First-principles data

Crystal & Space group & System & Theory & Remark & Result & experiment \\
\hline
Te2As2S & #12 & - & PBE+D3(BJ) & - & a 13.34 Å; b-axis lattice constant 3.867 Å; c-axis lattice parameter 9.633 Å; volumetric mass density 5.888 g/cc; ⟨dNN⟩ 2.626 Å; cell angle beta (conventional cell) 97.16 ° & - \\
CdMnO2 & #166 & +2.4% biaxial strain in the (0001) plane & r²SCAN & - & magnetic moment 1.2 Bohr magnetons per atom & - \\
W2TeO9 & Cmmm & - & PET-OMat-S (machine-learned potential) & - & atomic volume 15 Å³ per atom & - \\
hexagonal La2O3 & - & -1% biaxial strain in the (0001) plane & PET-MAD-S 1.6+D3(BJ) (machine-learned potential) & - & atomic volume 16 Å³ per atom & unstrained La2O3 (Ia-3): volume = 18.62 Å³/atom (diffraction) \\
WC-type NbN & - & on the lattice of WN & RPBE & - & calculated bandgap 0.0 eV & unstrained NbN (Fm-3m): band gap = 0 eV (a metal, no gap) \\
rock-salt LaAs & Fm-3m & +1.5% uniaxial strain along [110] & r²SCAN & without LO-TO splitting & highest phonon wavenumber at q = 0 (without LO–TO splitting) 125 cm-1 & - \\
Y2Ni12P7 & #174 & - & GGA-PBE & - & a 9.028 Å; c-axis lattice parameter 3.684 Å & - \\
SnSiC2 & #115 & - & PBE+D3 & - & calculated bandgap 1.1 eV & - \\